Nd4InSbS9 (P43212): calculated and measured properties

Volume. Calculations give 24.22 Å³/atom with PBE0, 24.3 Å³/atom with r²SCANh, 24.34 Å³/atom with r²SCAN, 23.23 Å³/atom with PBEsol, 24.71 Å³/atom with rVV10, 22.61 Å³/atom with LDA, 23.47 Å³/atom with PBE+D3, 24.24 Å³/atom with HSE06, 24.56 Å³/atom with PBE, 26.46 Å³/atom with BLYP, 23.91 Å³/atom with r²SCAN+rVV10, 25.34 Å³/atom with revPBE, 25.63 Å³/atom with RPBE and 26.42 Å³/atom with vdW-DF2. In the lab it is 23.53 Å³/atom (293 K, diffraction).

Lattice constant a. Calculations give 10.21 Å with r²SCANh, 10.24 Å with PBE, 10.03 Å with PBEsol, 10.35 Å with LAK, 10.2 Å with HSE06, 10.36 Å with revPBE, 10.21 Å with r²SCAN, 9.935 Å with LDA, 10.2 Å with PBE0, 10.07 Å with HSEsol, 10.24 Å with rVV10, 10.13 Å with r²SCAN+D3, 10.16 Å with r²SCAN+D4 and 10.17 Å with SCAN. Experiment gives 10.072 Å (293 K, diffraction).

Lattice constant c. Calculations give 27.59 Å with HSE06+D3, 28.63 Å with BLYP, 28.09 Å with PBE, 27.94 Å with PBE0, 27.95 Å with r²SCAN+D4, 28.31 Å with revPBE, 27.68 Å with HSEsol, 27.94 Å with HSE06, 28.03 Å with r²SCAN, 27.98 Å with SCAN, 27.75 Å with AM05, 27.7 Å with PBEsol, 28.37 Å with LAK and 27.49 Å with LDA. Experiment gives 27.829 Å (293 K, diffraction).